First-principles data

[r2SCAN meta-GGA] cubic Heusler GaMn₃, P = 4 GPa: DOS near EF (about ±0.2 eV) = 0.576 states/eV per atom, mean Fermi speed = 3.278 10⁵ m/s, spin polarization near EF = 31.69 %, largest local spin magnetic moment μ_spin = 3.294 μB, H − H(P63/mmc) = 56.74 meV per atom; vs measured: GaMn3 (I4/mmm) at ambient pressure: ordered moment 2 μB (powder, for Mn, neutron diffraction)
[DFT (PBEsol)] Au₃Zr₅ (space group P4/mmm): DOS near EF (about ±0.2 eV) = 0.748 states/eV per atom, arithmetic mean of the Voigt and Reuss shear moduli = 40.26 GPa, Hill Young's modulus EH = 109.9 GPa, C11 = 181.4 GPa, C12 = 98.01 GPa, C13 = 125.9 GPa
[LAK] Zn₂Si (space group Fm3̄m): DOS near EF (about ±0.2 eV) = 0.181 states/eV per atom, mean Fermi speed = 9.633 10⁵ m/s
[r2SCAN meta-GGA] tetragonal molybdenum monoboride, P = 4 GPa: DOS near EF (about ±0.2 eV) = 0.307 states/eV per atom
[DFT-LDA] Al₃Ru₂ (space group I4/mmm), +0.75% [100] uniaxial strain (remark: doubtful: the average over energy may be far from the value at the Fermi level itself, and can even change the other way): DOS near EF (about ±0.2 eV) = 0.260 states/eV per atom
[optB88-vdW] Cu2V2Se3S3 (space group Pm), -0.75% uniaxial strain along [001]: DOS near EF (about ±0.2 eV) = 0.583 states/eV per atom
[r2SCAN meta-GGA] Cu₂AgI₄ (space group P4̄2m), +1% biaxial strain parallel to (110): DOS near EF (about ±0.2 eV) = 0.787 states/eV per atom, strain energy Es = 0.907 meV per atom, half-trace of the in-plane stress tensor (compression negative) = 0.390 GPa
[r2SCAN meta-GGA] Cs2RuCl5Br (space group I4mm), +1.5% uniaxial strain along [100]: DOS near EF (about ±0.2 eV) = 0.553 states/eV per atom, spin polarization near EF = -100 %, largest local spin magnetic moment μ_spin = 1.508 μB, strain energy Es = 0.249 meV per atom, σ_uniaxial (tensile > 0) = 0.264 GPa
[DFT (PBEsol)] GaRu₃ (space group Pm3̄m), with the lattice vectors of Fe₃Ga: DOS near EF (about ±0.2 eV) = 1.123 states/eV per atom, mean Fermi speed = 3.412 10⁵ m/s, arithmetic mean of the Voigt and Reuss shear moduli = 116.1 GPa, Hill Young's modulus EH = 324.3 GPa, C11 = 607.7 GPa, C12 = 478.9 GPa
[BEEF-vdW] Pt₅Ni (space group P4/mmm): DOS near EF (about ±0.2 eV) = 1.622 states/eV per atom, spin polarization near EF = -16.77 %, largest local spin magnetic moment μ_spin = 0.834 μB
[r2SCAN meta-GGA] CuNi3Sn3 (space group Cm), on the lattice of AuNi3Sn3: DOS near EF (about ±0.2 eV) = 0.469 states/eV per atom
[rSCAN] SrCo4P3 (space group P4/mmm), on the lattice of SrRh4P3: DOS near EF (about ±0.2 eV) = 0.755 states/eV per atom
[LDA (VWN)] Ni₂PdLu₃ (space group P4/mmm), with the lattice vectors of Sc₃PdNi₂: DOS near EF (about ±0.2 eV) = 0.540 states/eV per atom
[HSE06 hybrid DFT] InCu₄Ca (space group F4̄3m), P = 6 GPa: DOS near EF (about ±0.2 eV) = 0.322 states/eV per atom
[DFT-LDA] W₂VSi₆ (space group Immm), P = 4 GPa: DOS near EF (about ±0.2 eV) = 0.301 states/eV per atom
[HSE06 hybrid DFT] Mo₃Ti₄ (space group Cm), P = 5 GPa: DOS near EF (about ±0.2 eV) = 0.731 states/eV per atom